{"formula": "CaPtAs2O8", "sg": "C2/m", "xc": "DFT (PBEsol)", "volume per atom [A^3/atom]": 13}
{"formula": "MgCd2As2", "sg": "P-3m1", "xc": "MACE-MPA-0 (machine-learned potential)", "volume per atom [A^3/atom]": 23}
{"formula": "Ba2LaBiO6", "sg": "C2/m", "case": "-1.5% uniaxial strain along [010]", "xc": "DFT (PBEsol)", "volume per atom [A^3/atom]": 17}
{"formula": "Ag2CdSiSeTe3", "sg": "Cm", "xc": "r2SCAN0+SOC", "volume per atom [A^3/atom]": 30}
{"formula": "CdSiF6", "sg": "Fm-3m", "case": "at 16 GPa", "xc": "r2SCAN meta-GGA", "volume per atom [A^3/atom]": 13}
{"formula": "MgZn2O3", "sg": "P3m1", "case": "at 20 GPa", "xc": "SCAN+rVV10", "volume per atom [A^3/atom]": 11}
{"formula": "Pd2InF8", "sg": "C2/m", "case": "+1% uniaxial strain along [010]", "xc": "r2SCAN meta-GGA", "volume per atom [A^3/atom]": 14}
{"formula": "ordered SnS0.2Se0.4Te0.4", "sg": "R3m", "xc": "HSE06 hybrid DFT", "volume per atom [A^3/atom]": 29}
{"formula": "Hf2TiS5Se", "sg": "Cm", "case": "+3% uniaxial strain along [100]", "xc": "HSE06+D3(BJ)", "volume per atom [A^3/atom]": 21}
{"formula": "Co4NiAu", "sg": "P4/mmm", "xc": "r2SCAN-L", "volume per atom [A^3/atom]": 12}
{"formula": "Mo3Sn", "sg": "P4/mmm", "xc": "HSE06 hybrid DFT", "volume per atom [A^3/atom]": 16}
{"formula": "Cu", "sg": "Fm-3m", "case": "+2% uniaxial strain along [001]", "xc": "MS0", "volume per atom [A^3/atom]": 11, "measured": "unstrained Cu (Fm-3m): volume = 11.50 Å³/atom (diffraction)"}
{"formula": "Zr3N", "sg": "P6_322", "xc": "DFT (PBEsol)", "volume per atom [A^3/atom]": 18}
{"formula": "MoNb3C2N2", "sg": "P3m1", "xc": "BEEF-vdW", "volume per atom [A^3/atom]": 11}
{"formula": "Ti3PbB", "sg": "Pm-3m", "xc": "HSE06 hybrid DFT", "volume per atom [A^3/atom]": 16}
{"formula": "Zn5SnSi", "sg": "P4/mmm", "xc": "vdW-DF", "volume per atom [A^3/atom]": 19}
{"formula": "ordered Ca2SiSe3.5S0.5", "sg": "Pm", "xc": "DFT (PBEsol)", "volume per atom [A^3/atom]": 25}
{"formula": "GaAl5N5P", "sg": "R3", "xc": "DFT-LDA", "volume per atom [A^3/atom]": 12}
{"formula": "PbSnSSe", "sg": "R3m", "case": "-3% biaxial strain in the (0001) plane", "xc": "rSCAN", "volume per atom [A^3/atom]": 26}
{"formula": "Cs2Na2HgP2", "sg": "R-3m", "xc": "HSE06 hybrid DFT", "volume per atom [A^3/atom]": 37}
{"formula": "MoTaNb2W4", "sg": "C2/m", "xc": "PET-OMat-S (machine-learned potential)", "volume per atom [A^3/atom]": 17}
{"formula": "ordered K0.5Na1.5Te", "sg": "P-4m2", "xc": "PET-OMat-S (machine-learned potential)", "volume per atom [A^3/atom]": 36}
{"formula": "ZrCuZn2", "sg": "F-43m", "xc": "DFT (PBEsol)", "volume per atom [A^3/atom]": 15}
{"formula": "CuAu-type silver indium sulfide", "xc": "DFT (PBEsol)", "volume per atom [A^3/atom]": 24, "measured": "AgInS2 (R-3m): volume = 19.76 Å³/atom (diffraction)"}